Calculated properties

MnUBa2O6 in Fm-3m by DFT (PBEsol) -> highest spin magnetic moment among all atomic sites 3.731 Bohr magnetons
MnZnY2O6 in C2/m by MS-PBEl -> highest spin magnetic moment among all atomic sites 2.750 Bohr magnetons
EuRbS2 in R-3m, (11-20) surface plane, 4.1 Å film by DFT (PBEsol) (remark: doubtful: the result may have an error that comes from the set-up or the analysis) -> highest spin magnetic moment among all atomic sites 6.352 Bohr magnetons
MnCaF6 in C2/m by optPBE-vdW -> highest spin magnetic moment among all atomic sites 2.661 Bohr magnetons
Ag2B2MnO6 in R-3 by mBJ -> highest spin magnetic moment among all atomic sites 2.544 Bohr magnetons
V2CuO6 in P-1 by r2SCAN meta-GGA -> highest spin magnetic moment among all atomic sites 0.646 Bohr magnetons [measured: ordered moment 0.72 μB (for Cu, assuming one of two possible magnetic structures, extrapolated to 0 K, by neutron diffraction, on a powder)]
TaVO4 in I41md by r2SCAN+D3(BJ)-ATM -> highest spin magnetic moment among all atomic sites 1.622 Bohr magnetons
V2HfO6 in C2/m, (110) surface plane, 12.9 Å film by r2SCAN+D3(BJ) -> highest spin magnetic moment among all atomic sites 0.801 Bohr magnetons
VZrS4 in Pc, (010) surface plane, 6.0 Å film by BLYP -> highest spin magnetic moment among all atomic sites 1.059 Bohr magnetons
NiYF5 in C2/c by r2SCAN meta-GGA (remark: not the ground state) -> highest spin magnetic moment among all atomic sites 1.766 Bohr magnetons
Ti2MnIn2S6 in C2/m by LAK -> highest spin magnetic moment among all atomic sites 4.308 Bohr magnetons
Mo2TlPrO8 in P4/nnc by r2SCAN meta-GGA -> highest spin magnetic moment among all atomic sites 1.826 Bohr magnetons
monoclinic TbHO2 by HSEsol -> highest spin magnetic moment among all atomic sites 5.909 Bohr magnetons [measured: ordered moment 8.02 μB (for Tb, 4.2 K, neutron powder diffraction)]
M'-type TaGdO4 by r2SCAN meta-GGA -> highest spin magnetic moment among all atomic sites 6.751 Bohr magnetons
CrPS4 in C2/m by r2SCAN+rVV10 -> highest spin magnetic moment among all atomic sites 2.991 Bohr magnetons [measured: ordered moment 2.8 μB (for Cr, 3 K, neutron powder diffraction)]
CrAuTe2 in R-3m, (10-10) surface plane, 10.3 Å film by HSE12s -> highest spin magnetic moment among all atomic sites 4.058 Bohr magnetons
NiTi2O5 in Cmcm, (001) surface, 14.8 Å film by HISS -> highest spin magnetic moment among all atomic sites 1.759 Bohr magnetons
Ba2CoN2 in I4/mmm, (001) surface, 6.3 Å film by r2SCAN meta-GGA -> highest spin magnetic moment among all atomic sites 2.144 Bohr magnetons
B1 NdN, (110) surface plane, 3.5 Å film by r2SCAN meta-GGA -> highest spin magnetic moment among all atomic sites 2.694 Bohr magnetons
Cr2Si2O7 in C2/m by DFT (PBEsol) (remark: not the ground state) -> highest spin magnetic moment among all atomic sites 2.551 Bohr magnetons
VCrTlI6 in P312 by LDA+U+SOC -> highest spin magnetic moment among all atomic sites 3.313 Bohr magnetons, maximum magnitude of the site-projected orbital moment 0.072 Bohr magnetons
YGe2NbO8 in I-4m2, Fe_Ge (site 1 of 2), 1 in 6 by r2SCAN meta-GGA -> highest spin magnetic moment among all atomic sites 3.270 Bohr magnetons
V3Ti4C3N4 in R3m, Mn_V (site 3 of 3), 11.1% Mn by r2SCAN meta-GGA (remark: doubtful) -> highest spin magnetic moment among all atomic sites 3.541 Bohr magnetons
Fe2Ni7 in P-31m, (0001) surface, 12.0 Å film by HSE06 hybrid DFT -> highest spin magnetic moment among all atomic sites 3.286 Bohr magnetons